DFT results

DFT (PBE) run on Y3Co2Ge2 (Pbcm) finished: lattice constant a = 5.575 Å, b lattice parameter = 7.689 Å, lattice parameter c = 12.75 Å
DFT (PBE) run on GeSi7C8 (Pm) finished: volume per atom = 10.8 Å³/atom
Tersoff (force field) run on GeSi2 (Imm2) finished: volume per atom = 20.8 Å³/atom
DFT (PBEsol) run on TiSi2GeO8 (P-1), at 16 GPa finished: hole effective mass (harmonic mean over directions) = 1.400 m₀
EAM (force field) run on Cu (I4/mmm) (remark: doubtful: it relaxed to a cell whose proportions differ from the given one's by over 8%) finished: single-crystal elastic constant C11 = 137.2 GPa, single-crystal elastic constant C12 = 164.1 GPa, single-crystal elastic constant C13 = 121.4 GPa, single-crystal elastic constant C33 = 185.2 GPa, single-crystal elastic constant C44 = 55.43 GPa
DFT (PBE) run on Hf3VS8 (P2/m), -2% uniaxial strain along [010] finished: magnetization M = 0.08 μB/atom
DFT (PBE) run on wurtzite ZnO finished: volume per atom = 12.4 Å³/atom; vs experiment: volume = 11.80 Å³/atom (diffraction)
DFT-LDA run on AgCu5Sn2 (Pm), +0.8% uniaxial strain along [001] finished: maximum distance from Sn to its first-shell neighbors = 2.928 Å, mean ε_trans = -0.326 %